| Compound | Symmetry | lab value | Theory | Cell volume per atom [Å³ per atom] |
|---|---|---|---|---|
| B1 Ge1 Li1 O4 | I4̄, no. 82 | volume = 9.99 Å³/atom (diffraction) | DFT (r2SCAN) | 10.0 |
| intermetallic Pd₇Be | R3, no. 146 | - | DFT (PBEsol) | 14.0 |
| Tl2YSbS4 | P2/m | - | DFT (PBE) | 26.6 |
| BiAlCl6 | P-1 | BiAlCl6 (P21/c): volume = 29.79 Å³/atom (diffraction) | r²SCAN+rVV10 | 27.5 |
| Ba2BiPaO6 | R-3 | - | DFT (r2SCAN) | 17.5 |
| LiTiTe2 | P-3m1 | - | r²SCAN+rVV10 | 23.4 |
| Se1 Si1 | C2/m, no. 12 | - | r²SCAN+rVV10 | 26.2 |
| technetium hydride (Tc₂H) | P3̄1m, no. 162 | - | DFT (LDA) | 9.8 |